First-principles data

Cu2Sc2S3Se (C2); CHGNet 0.3.0 (machine-learned potential); volume per atom: 22 Å^3/atom
3R-molybdenum disulphide; PBE+D3(BJ); volume per atom: 17 Å^3/atom [lab value: volume = 17.61 Å³/atom (diffraction)]
ordered SnS1.25Se0.75 (P3m1, no. 156), +0.8% biaxial strain in the (0001) plane; PBE+D3(BJ); volume per atom: 24 Å^3/atom
InGa2Al3N6 (P3m1, no. 156), -1% uniaxial strain along [0001]; PET-MAD-S 1.6+D3(BJ) (machine-learned potential); volume per atom: 11 Å^3/atom
In2GaAlN4 (I-4); SevenNet-0 (machine-learned potential); volume per atom: 13 Å^3/atom
Fe2PtNi (R-3m, no. 166); EAM (force field); volume per atom: 12 Å^3/atom
ZrMnSi (Pnma, no. 62), spins alternating (010) planes; DFT-PBEsol; volume per atom: 15 Å^3/atom
Al2GaAs3 (I-4m2, no. 119); PBEsol+D3; volume per atom: 23 Å^3/atom
ordered AlP0.5As0.5 (R3m, no. 160), at 2 GPa; DFT (LDA); volume per atom: 21 Å^3/atom
PdGe (palladium monogermanide) (Pmma, no. 51); DFT-PBE; volume per atom: 18 Å^3/atom [lab value: PdGe (Pnma): volume = 15.75 Å³/atom (diffraction)]
GaAlInB5N8 (Pm, no. 6); PET-OMAD-S (machine-learned potential); volume per atom: 8 Å^3/atom
CoRhAl6 (P-6m2, no. 187); DFT-PBE; volume per atom: 15 Å^3/atom
Pb2SbNbO6 (Amm2, no. 38), -1% biaxial strain in the (010) plane; DFT-PBE; volume per atom: 19 Å^3/atom
Ta4CN (P31m); PET-MAD-S 1.6 (machine-learned potential); volume per atom: 14 Å^3/atom
Cs2AuSbCl6 (P4/mmm, no. 123), at 1 GPa; DFT-PBEsol; volume per atom: 29 Å^3/atom
MnGeS2 (C2/m, no. 12); DFT-PBE; volume per atom: 19 Å^3/atom
TiSiO4 (titanium orthosilicate) (Cmcm, no. 63); PBE+U; volume per atom: 11 Å^3/atom
CoMoSi4 (Cmme, no. 67); MACE-MPA-0 (machine-learned potential); volume per atom: 13 Å^3/atom
Ba2LaNbO6 (C2/m); PET-MAD-S 1.6 (machine-learned potential); volume per atom: 16 Å^3/atom [lab value: volume = 15.61 Å³/atom (300 K, diffraction)]
W2MoSi6 (C2/m, no. 12), +1% biaxial strain in the (001) plane; MACE-MPA-0 (machine-learned potential); volume per atom: 14 Å^3/atom
Ge5Si (P3m1, no. 156); GFN1-xTB (tight binding); volume per atom: 24 Å^3/atom
ordered Al0.5Ga0.5P (P-4m2, no. 115), -1% biaxial strain in the (001) plane; PET-OMat-S (machine-learned potential); volume per atom: 21 Å^3/atom
Co3Al (Pm-3m); DFT-PBEsol; volume per atom: 11 Å^3/atom
SbTaP2I2 (P-6m2), at 1.5 GPa; DFT (LDA); volume per atom: 25 Å^3/atom